HSE run on BaCs2I4(010) surface (#12), film 5.1 angstroms in thickness finished: computed band gap = 4.95 eV
LDA run on IrCs4S3O (#1) (remark: not the ground state) finished: computed band gap = 0.00 eV
r²SCAN run on Y4SnTe4 (C2/m), (010) surface, 4.3 Å film finished: computed band gap = 0.63 eV
N12 run on CoK4P2 (#166) finished: computed band gap = 0.00 eV
GGA-PBEsol run on ZrIrPtZn (I-4m2), (100) surface, 8.2 Å film finished: computed band gap = 0.00 eV
HISS run on Co3Fe2Ge(10-10) surface (#164), film 10.3 angstroms in thickness finished: computed band gap = 0.00 eV
r²SCAN run on Ta2BP (P63/mmc), (11-20) surface, 6.6 Å film finished: computed band gap = 0.00 eV
r²SCAN+D3(BJ) run on ZnSc2N(001) surface (#63), film 8.8 angstroms in thickness finished: computed band gap = 0.00 eV
GGA-PBEsol run on Bi3Pt2Mg8 (#65) finished: computed band gap = 0.00 eV
HSE run on V2GaC (P63/mmc), (11-20) surface, 7.3 Å film finished: computed band gap = 0.00 eV
r²SCAN run on Sn2Mg2GeO8(100) surface (#12), film 15.0 angstroms in thickness finished: computed band gap = 3.14 eV
HSE run on Al4PAsSb2(11-20) surface (#156), film 4.1 angstroms in thickness finished: computed band gap = 2.38 eV
r²SCAN run on Fe3Ta2Zr (#123) finished: computed band gap = 0.00 eV
r²SCAN+rVV10 run on SnTe3(110) surface (#123), film 12.6 angstroms in thickness finished: computed band gap = 0.00 eV
HSE run on NbHf2B6 (#191) finished: computed band gap = 0.00 eV
LAK run on PtCaO3 (#182) finished: computed band gap = 2.37 eV
HSE run on Zn2AgSc (#225) finished: computed band gap = 0.00 eV
r²SCAN run on NiPdFe (#187) finished: computed band gap = 0.00 eV
GGA-PBEsol run on Cd5S2SeTe2 (Cm), (010) surface, 6.5 Å film finished: computed band gap = 1.54 eV
HSE run on Ca4GeS5(100) surface (#79), film 13.3 angstroms in thickness finished: computed band gap = 3.03 eV
HSE run on Y2Ge5 (Pmmn), (100) surface, 7.8 Å film finished: computed band gap = 0.00 eV
optB88-vdW run on FeCo4 (R-3m), (0001) surface, 4.0 Å film finished: computed band gap = 0.00 eV
HSEsol run on ZnMg4Ca2(0001) surface (#166), film 14.8 angstroms in thickness finished: computed band gap = 0.00 eV
PBEsol+DMFT run on InTi4, (010)-oriented film, approximately 8 Å in thickness, {001}-oriented in the parent tetragonal frame, aluminum in place of the outermost indium finished: computed band gap = 0.00 eV
HSE run on Bi3Cd2Sr4Sb (#8) finished: computed band gap = 0.61 eV
GW (G₀W₀@r²SCAN) run on RhTeBr (P3m1) finished: computed band gap = 1.55 eV
HSE run on FeB-type zirconium monogermanide(001) surface, film 5.4 angstroms in thickness finished: computed band gap = 0.00 eV; vs experiment: bulk ZrGe (Pnma): band gap = 0 eV (metallic, no gap)
HSE run on AuCaAs, (11-20)-oriented film, ~11 Å thick, indexed on the ordered crystal's axes finished: computed band gap = 0.00 eV
HISS run on Ga5P3As2(100) surface (#44), film 3.9 angstroms in thickness finished: computed band gap = 2.71 eV; vs experiment: bulk GaAs0.4P0.6 (alloy, F-43m): band gap = 2.1 eV (300 K)
GGA-PBEsol run on PdNbHf (#129) finished: computed band gap = 0.00 eV
HSE run on dinickel silicide(111) surface (#225), film 12.1 angstroms in thickness finished: computed band gap = 0.00 eV; vs experiment: bulk Ni2Si (Pnma): band gap = 0 eV (metallic, no gap)
HSE12 run on Al2InSc2N5(010) surface (#44), film 4.4 angstroms in thickness finished: computed band gap = 3.03 eV